PET-MAD-S 1.6+D3(BJ) (machine-learned potential) predicts that BeZnCuGaS4 (space group No. 82) has an isotropic shear modulus μ (Hill approximation) of 40.54 GPa, a Hill Young's modulus EH of 105.1 GPa, a maximum phonon frequency at Γ (simulation cell) of 543.3 cm⁻¹, an energy of mixing ΔE_mix (reference states: Be2CuGaS4 and Zn2CuGaS4, both in space group I-42m) of -7.871 meV atom⁻¹, a Poisson's ratio from the Hill-averaged bulk and shear moduli of 0.296 and a speed of sound (longitudinal, polycrystalline) of 5.901 km s⁻¹.

PET-OMAD-S (machine-learned potential) gives Mg2Pt (space group No. 140) an average volume per atom of 18.6 Å³ per atom.

PET-OMat-S (machine-learned potential) gives the neutral point defect v_{La} (site 3 of 4) in La9ScSn2 (space group No. 123) (24-atom cell, from the pure elements) a defect formation energy of 1.04 eV.

DFT (r2SCAN) predicts that BaNiGe2 (space group No. 11) has an average volume per atom of 21.8 Å³ per atom.

r2SCAN-L predicts that the neutral point defect v_{Se} (next to 3 Cd and 3 Sn) in CdSn3Se4 (space group No. 166) (32-atom cell, from the pure elements) (remark: doubtful: it includes the strain energy of another functional's geometry) has a defect formation energy of 2.28 eV.

HSE12s predicts that the point defect Zn_{Ni} (site 4 of 4) in RhCoNi4Al6 (space group No. 25) (1 in 8) has a near-Fermi-level density of states (DOS, window half-width ≈ 0.4 eV) of 0.208 states/eV per atom, a spin polarization near EF of 4.79 %, a net spin magnetisation per cell of 5.017 Bohr magnetons and a highest spin moment of any atom of 1.675 Bohr magnetons.

hybrid DFT (HSE06) predicts that C substituting for Pb in α-PbO2 (space group Pbcn) (1 in 8) (remark: doubtful: it includes the strain energy of another functional's geometry) has an energy of substitution of 2.39 eV.

DFT-PBEsol predicts that GaAl2PSb2(010) surface (space group No. 8) (10.5 Å film) has a VBM depth below vacuum of 4.99 eV.

MVS predicts that the neutral point defect Ac_{i} in Ac4CoCl5 (space group No. 12) (30-atom cell) (remark: doubtful: the cells may be in different spin or electronic states, so their differences needn't come from the stated change) has a near-Fermi-level density of states (DOS, window half-width ≈ 0.4 eV) of 0.389 states/eV per atom.

DFT (r2SCAN) gives the neutral point defect v_{Ge} in Ti6GeSi2 (space group No. 157) (54-atom cell) an average displacement of first-nearest-neighbor atoms away from the defect site of -0.163 Å and a maximum displacement of a host atom from its unrelaxed position of 0.334 Å.

hybrid DFT (HSE06) predicts that the neutral point defect v_{Zn} (site 2 of 4) in SrCa3Zn8 (space group No. 8) (36-atom cell) has a near-Fermi-level density of states (DOS, window half-width ≈ 0.4 eV) of 0.451 states/eV per atom.

DFT (LDA) predicts that ScZrTaO6 (space group P42nm) has a hole effective mass (harmonic mean over directions) of 2.038 m0.

GAM predicts that the point defect Si_{O} (next to 2 Nb and 1 Sc) in monoclinic wolframite scandium niobate (12.5% Si) has a calculated largest gap near EF of 1.647 eV and a calculated electronic gap between occupied and empty levels of 0.775 eV. Measurements on undoped ScNbO4 (monoclinic wolframite-type, P2/c) find a band gap of 4.8 eV (powder, UV-vis diffuse reflectance).

hybrid DFT (HSE06) predicts that Pd substituting for Pt (next to 3 Ca, 3 In, 1 La and 4 Pt) in CaLaPt4In2 (space group P-6m2) (1 in 16) has an energy of substitution of 0.03 eV.

GAM predicts that SrYSb (space group No. 139) has a near-Fermi-level density of states (DOS, window half-width ≈ 0.4 eV) of 1.008 states/eV per atom, an isotropic shear modulus μ (Hill approximation) of 20.45 GPa, a Hill Young's modulus EH of 51.19 GPa, a c11 of 55.86 GPa, a c12 of 25.98 GPa and a c13 of 21.48 GPa.

AM05 gives Au2Ag8In (space group No. 12) a calculated band gap of 0.00 eV.

hybrid DFT (HSE06) predicts that zinc oxide(100) surface (space group No. 62) (8.5 Å film) has a calculated band gap of 2.84 eV. Experiment gives bulk ZnO (wurtzite, P63mc) a band gap of 3.4 eV (300 K).

DFT (r2SCAN) gives IrBiSb(100) surface (space group No. 14) (12.2 Å film) a mean nearest-neighbour (NN) spacing of 2.625 Å, a film thickness t from the outermost nuclear positions of 10.38 Å and a closest atom–atom distance of 2.527 Å.

BEEF-vdW gives SrIrIn2Ga2 (space group No. 51) a near-Fermi-level density of states (DOS, window half-width ≈ 0.4 eV) of 0.295 states/eV per atom.

DFT (LDA) gives a 2D form of Pb5SnSe6 (space group No. 38) (2 layers) (remark: doubtful) a conduction band minimum below the vacuum level of 3.50 eV.

SevenNet-0 (machine-learned potential) predicts that SrHfIr2Al (space group No. 119) has a bulk modulus B0 of 114 GPa.

SevenNet-l3i5 (machine-learned potential) predicts that HfAu5Zn4 (space group No. 123) has a minimum optical phonon frequency ω_min at the Γ point (imaginary modes negative) of 17.32 cm⁻¹.

DFT (r2SCAN) predicts that Zr2Ni2Au(101) surface (space group No. 127) (10.4 Å film) has a calculated band gap of 0.00 eV.

HSEsol gives the point defect Zn_{Pd} in L12 TiPd3 (1 in 24) a near-Fermi-level density of states (DOS, window half-width ≈ 0.4 eV) of 0.699 states/eV per atom.